1. Pt3Cd2Ga (R-3m, #166): r2SCAN bulk modulus B0 161 GPa
2. Ni8GaSn8O3(BO3)15 (R3, #146): r2SCAN+U bulk modulus B0 174 GPa
3. CdGa2SnO6 (R3, #146): r2SCAN bulk modulus B0 179 GPa
4. Al35IrN36 (P3m1): r2SCAN bulk modulus B0 209 GPa
5. Y2Ir6B (Fm-3m, #225): r2SCAN bulk modulus B0 239 GPa
6. CrWO4 (C2/m, #12): r2SCAN bulk modulus B0 256 GPa
7. HfNiSi2 (P4/nmm): r2SCAN bulk modulus B0 147 GPa
8. In2BiAs (I-42d, #122): r2SCAN bulk modulus B0 45 GPa
9. AuGe15Te8Se8 (P1, #1): r2SCAN bulk modulus B0 26 GPa
10. Ba2Cu2ThTe5 (C2/m, #12): r2SCAN bulk modulus B0 37 GPa
11. Ag2CdSnSeS3 (Pc, #7): r2SCAN bulk modulus B0 54 GPa
12. Rb3SmF6 (P21/c): r2SCAN bulk modulus B0 30 GPa
13. Mg23Zn8WTe32 (P-42m, #111): r2SCAN+rVV10 bulk modulus B0 42 GPa
14. Zr5Al6 (Cmmm, #65): r2SCAN bulk modulus B0 115 GPa
15. Ga4SiS4 (Pa-3, #205): r2SCAN bulk modulus B0 46 GPa
16. LaCoIn4 (Cmcm, #63): r2SCAN bulk modulus B0 62 GPa
17. hexagonal La2O3 (P-3m1): r2SCAN bulk modulus B0 122 GPa; vs experiment: bulk modulus 102 GPa (powder, high-pressure X-ray diffraction)
18. YVB4 (Pbam, #55): r2SCAN bulk modulus B0 214 GPa
19. Sc3Au2In3 (P-62m, #189): r2SCAN bulk modulus B0 90 GPa
20. Mn2Ni5Ge (Pbam): r2SCAN bulk modulus B0 178 GPa
21. FeOCl-type TiNI: r2SCAN+rVV10 bulk modulus B0 48 GPa
22. double perovskite Sr2LuBiO6: r2SCAN+rVV10 bulk modulus B0 139 GPa
23. ScHf4N4 (I4/m, #87): PBEsol bulk modulus B0 223 GPa
24. Na2ZnSnO4 (Pc, #7): r2SCAN+rVV10 bulk modulus B0 69 GPa